DFT results

| compound | symmetry | case | theory | remark | result | lab value |
|---|---|---|---|---|---|---|
| wolframite-type gallium niobate | - | Mo incorporated on the Nb sublattice (MoNb), 1 of 8 replaced | HSE06 hybrid DFT | - | calculated maximum gap around the Fermi energy 2.242 eV; calculated energy of the lowest unoccupied state relative to the highest occupied state 1.925 eV; total spin magnetic moment of the cell 1 μ_B; largest on-site spin moment 0.568 μ_B | - |
| Pb4CdS2Te3 | Cm | - | PET-OMat-S (machine-learned potential) | - | volume 31.4 Å³/atom | - |
| Sc3Ir2Sn | P4/mmm | (101) facet, 9.0 Å thick | r2SCAN meta-GGA | - | mean density of states in a window of roughly ±0.2 eV centred on EF 0.506 states/eV per atom | - |
| Y2NiSi3 | P6/mmm | - | r2SCAN meta-GGA | - | mean density of states in a window of roughly ±0.4 eV centred on EF 0.355 states/eV per atom | - |
| Pd2CuIn | P4/mmm | neutral Cu-on-Pd antisite, 32-atom cell, from the pure elements | AM05 | doubtful: it includes the strain energy of another functional's geometry | defect formation enthalpy ΔHf 0.93 eV | - |
| CsAuC2 | P4/mmm | (110) surface, 6.7 Å film | r2SCAN meta-GGA | - | electron affinity 2.29 eV | - |
| Pd2AsSe | P21/c | (001) facet, 14.2 Å thick | AM05 | doubtful: it includes the strain energy of another functional's geometry | surface energy σ 0.95 J/m^2 | - |
| Zr2Pt3Se10 | P-3m1 | Sb incorporated on the Se sublattice (SbSe) (site 4 of 5), 1 of 30 replaced | rVV10 | - | substitutional energy 2.01 eV | - |
| NiSn | P6/mmm | - | HISS | - | mean density of states in a window of roughly ±0.2 eV centred on EF 0.449 states/eV per atom | - |
| TiV3 | P4/nmm | (101) facet, 8.7 Å thick | BEEF-vdW | doubtful: it includes the strain energy of another functional's geometry | surface energy σ 2.41 J/m^2 | - |
| LuAu4 | I4/m | - | DFT (PBEsol) | - | mean density of states in a window of roughly ±0.4 eV centred on EF 0.253 states/eV per atom | - |
| La4BBrCl4 | C2/m | (010) surface, 8.2 Å film | r2SCAN meta-GGA | - | mean density of states in a window of roughly ±0.2 eV centred on EF 0.626 states/eV per atom | - |
| TaPt5 | - | (110)-cut slab, ~14 Å thick ({311} of the parent cubic lattice), outermost Pt replaced by Rh | DFT (PBEsol) | - | electron work function 5.01 eV | - |
| MnFeCoNi | I-4m2 | - | DFT (PBEsol) | - | mean density of states in a window of roughly ±0.2 eV centred on EF 1.153 states/eV per atom; Fermi-surface average of vF 2.517 10⁵ m/s; spin polarisation in the vicinity of the Fermi level 37.18 %; largest on-site spin moment 1.912 μ_B | - |
| NaCuZrTe3 | Pnma | (100) surface, 7.4 Å film | HSE06 hybrid DFT | - | valence band maximum below the vacuum level 3.92 eV | - |
| ZrAu3Al2 | P63/mmc | Pd substituting for Au (11-fold site), 1 in 18 | DFT-LDA | - | mean density of states in a window of roughly ±0.4 eV centred on EF 0.423 states/eV per atom | - |
| strontium pyrotantalate | Cmcm | Y incorporated on the Sr sublattice (YSr) (12-fold site), 1 of 8 replaced | r2SCAN+rVV10+SOC | - | substitutional energy 0.78 eV | - |
| orthorhombic ruthenium diboride | - | Sb incorporated on the Ru sublattice (SbRu), with 12.5% antimony | rSCAN | - | mean density of states in a window of roughly ±0.4 eV centred on EF 0.299 states/eV per atom | - |
| uranium nitride chloride | P4/nmm | (100) facet, 3.8 Å thick | PBEsol+SOC | - | largest on-site spin moment 1.602 μ_B; max. abs. orbital moment on a single atom 2.641 μ_B | - |
| molybdenum sesquisulfide | P21/m | - | DFT (PBEsol) | - | volume 15.9 Å³/atom | volume 16.48 Å³/atom (diffraction) |
| ZrGeO4 | I41/amd | - | HSE06+BSE | - | refractive index n at 589 nm with electron-hole interaction 2.095 | - |
| TaCl3Br | Immm | neutral vacancy on the Br sublattice (VBr), 30 atoms/cell | PBE0 | - | calculated energy of the lowest unoccupied state relative to the highest occupied state 1.855 eV; total spin magnetic moment of the cell 1 μ_B; largest on-site spin moment 0.195 μ_B | - |
| Zr6N5 | C2/m | - | r2SCAN+SOC | - | mean density of states in a window of roughly ±0.4 eV centred on EF 0.359 states/eV per atom | - |
| La3Pt2NiIn3 | P-62m | (10-10) facet, 13.1 Å thick | DFT-LDA | - | electron work function 3.09 eV | - |
| SrMg5Te5Se | Cm | - | DFT (PBEsol) | - | volume 26.5 Å³/atom | - |
| MnCo10Ni | Pmm2 | - | r2SCAN meta-GGA | - | calculated bandgap 0.00 eV | - |
| NaInGe | F-43m | neutral Ge vacancy, 24-atom cell | r2SCAN meta-GGA | - | average nearest-neighbor outward relaxation at the defect site -0.121 Å; largest displacement magnitude among host-lattice atoms 0.467 Å | - |
| Hf5MnSb2 | I4/mcm | (101) surface, 4.9 Å film | r2SCAN meta-GGA | - | mean density of states in a window of roughly ±0.2 eV centred on EF 0.817 states/eV per atom; spin polarisation in the vicinity of the Fermi level -12.65 %; largest on-site spin moment 0.470 μ_B | - |
| 2H-YCuO2 | P63/mmc | Si substituting for Cu, 1 in 8 | sX-LDA | doubtful | calculated maximum gap around the Fermi energy 1.025 eV | undoped YCuO2 (phase not stated): optical gap 3.5 eV |
| Ba4Sn3O10 | I4/mmm | Bi substituting for Sn (site 1 of 2), 1 in 6 | TPSSh | doubtful | calculated maximum gap around the Fermi energy 0.638 eV; total spin magnetic moment of the cell 0.500 μ_B; largest on-site spin moment 0.120 μ_B | - |
| beta-BeH2O2 | - | P incorporated on the O sublattice (PO) (site 2 of 2), 1 of 16 replaced | HSE06 hybrid DFT | - | substitutional energy 6.55 eV | - |
| SmSF | P4/nmm | (100) facet, 3.9 Å thick | SevenNet-0 (machine-learned potential) | - | surface energy σ 0.53 J/m^2 | - |